First-principles data

## MoSCl (F-43m)
DFT (r2SCAN) results
modulus of rigidity (G): 40 GPa
Young's modulus: 99 GPa

## O13 V6 (Fmmm)
DFT (r2SCAN) results
ΔH_f: -2.6 eV/atom
experiment: O13 V6 (C2/m): formation enthalpy -1062 kcal/mol (298 K)

## NiMn2NbO6 (P1)
DFT (r2SCAN) results
largest atomic magnetic moment: 3.94 μ_B
J_s: 0.00 T
energy of the lowest non-ferromagnetic order relative to the ferromagnetic state: -57.1 meV per magnetic atom

## MnMoF6 (R-3)
DFT (PBE) results
ΔH_f: -2.4 eV/atom

## Ta3Rh4Sn (P4/mmm)
DFT (PBE) results
volume per atom: 16 Å³/atom

## NiHfS2 (P3m1), no spin
DFT (r2SCAN) results
B_0: 124 GPa

## Bi2 Ni3 S2 (C2/m)
DFT (r2SCAN) results
volume per atom: 18 Å³/atom
experiment: volume 18.28 Å³/atom (diffraction)

## As1 Ge1 La2 (Cmcm)
r²SCAN+rVV10 results
density: 6.21 g/cm^3
E_compound − E_competing phases: 22 meV/atom
atomization energy per atom: 5.27 eV/atom
density of states at the Fermi level: 0.41 per eV per atom

## O7 Rb2 Sr1 Ta2 (I4/mmm)
PBE0 results
ΔH_f: -2.8 eV/atom

## KCuF5 (P-1)
DFT (r2SCAN) results
volume per atom: 14 Å³/atom

## Cr1 K3 Mn2 P3 (C2/m)
DFT (r2SCAN) results
net magnetic moment μ: 0.0 μB per atom

## Br7 Pd1 Si1 (P-1)
r²SCAN+rVV10 results
ΔH_f: -0.6 eV/atom

## F6 K1 Li2 Mn1 (P-3)
r²SCAN+U results
density: 3.21 g/cm^3
E_compound − E_competing phases: 73 meV/atom

## Li1 Lu1 O1 S1 (P4/nmm)
hybrid DFT (HSE06) results
calculated E_g^dir: 3.93 eV

## Fe1 O6 Pd1 Te1 (P312)
r²SCAN+U results
ΔH_f: -1.1 eV/atom

## Co2 F12 Rb5 (P-1)
r²SCAN+U results
volume per atom: 18 Å³/atom

## O3 Pb1 Tl4 (P3m1)
DFT (r2SCAN) results
ΔH_f: -0.7 eV/atom

## Ca2 Co9 K4 Ni4 Sb1 (I4/mcm)
DFT (r2SCAN) results
ΔH_f: 0.0 eV/atom

## B2 C2 La1 (P4/mbm)
r²SCAN+rVV10 results
ΔH_f: -0.5 eV/atom

## LiCuSe (P42/mmc)
hybrid DFT (HSE06) results
calculated band gap E_g: 1.2 eV

## Ruddlesden–Popper Sr2FeO3F
DFT (r2SCAN) results
density: 5.07 g/cm^3
E_compound − E_competing phases: 6 meV/atom
atomization energy per atom: 5.40 eV/atom

## Cr1 F6 W1 (R-3)
r²SCAN+U results
net magnetic moment μ: 0.0 μB per atom

## Co1 K2 O3 (Cmcm), transition: Néel
r²SCAN+U fit to orders, Monte Carlo results
Néel temperature from energy mapping: 55 K

## Al1 F6 Li1 Mg1 (P-31c)
DFT (r2SCAN) results
modulus of rigidity (G): 67.2 GPa
Young's modulus: 165 GPa